First-principles data

Crystal, Symmetry, Case, Functional, V/N [Å3/atom], observed
SnPbSTe, R3m, -1% isotropic strain within the (0001) plane, MACE-MPA-0 (machine-learned potential), 30.4, -
TaAsCl, P6̄m2, -, DFT-LDA, 18.9, -
NbTaN₂, P6̄m2, -, DFT (PBEsol), 10.7, -
Pt₅Ca, P6/mmm, -, SevenNet-l3i5 (machine-learned potential), 18.6, -
AgTi₂, I4/mmm, -, EAM (force field), 17.9, -
CoKO₂, Cmme, -1% isotropic strain within the (110) plane, PET-OMat-S (machine-learned potential), 14.6, unstrained CoKO2 (P4/nmm): volume 14.36 Å³/atom (diffraction)
PtPdNi2, R3m, -, PET-OMat-S (machine-learned potential), 13.4, -
AlGa₂BN₄, P3m1, 8 GPa, DFT (PBEsol), 9.5, -
beta-Sn₃N₄, P6₃/m, -, PET-OMAD-S (machine-learned potential), 16.6, -
rock-salt LaP, Fm3̄m, -, DFT (PBEsol), 26.7, volume 27.34 Å³/atom (diffraction)
AlBP₂, C2/m, +1% strain applied along the [010] axis, rev-vdW-DF2, 15.2, -
GaGeSbTe₄, I4̄m2, -, PET-OMAD-S (machine-learned potential), 28.2, -
MnS2, Pa-3, -, MACE-MPA-0 (machine-learned potential), 13.7, -
BeY3PS4, P-43m, -1.5% biaxial strain in the (001) plane, PW91, 22.3, -
Mo₂TiC₃, P6̄m2, -, SevenNet-l3i5 (machine-learned potential), 10.4, -
orthorhombic TiBaO₃, -, +3% isotropic strain within the (001) plane, DFT-LDA, 12.9, unstrained TiBaO3 (Amm2): volume 12.87 Å³/atom (diffraction)
PbCsClBr₂, P4/mmm, -4.5% strain applied along the [100] axis, DFT-LDA, 36.3, -
Sn₂CaSrO₆, Imm2, -, rigid-ion Morse (force field), 12.9, -
ZrSnSr₂O₆, P4/mmm, -, MACE-MPA-0 (machine-learned potential), 14.3, -
Ga₃SbN₄, P3m1, -, PET-MAD-S 1.6 (machine-learned potential), 13.0, -
Pt₆Si₂Ge, P6̄, -, MACE-MPA-0 (machine-learned potential), 15.1, -
BiSbTe₃, R3m, +0.75% strain applied along the [11̄00] axis, PET-OMAD-S+D3(BJ) (machine-learned potential), 30.6, -
AlGaAs₂, P3m1, "P3m1 configuration, 17% heteroatomic pairs", MACE-MPA-0 (machine-learned potential), 23.6, -
Pt₃CoGeSi₃, Pm, -, r²SCAN+rVV10, 14.4, -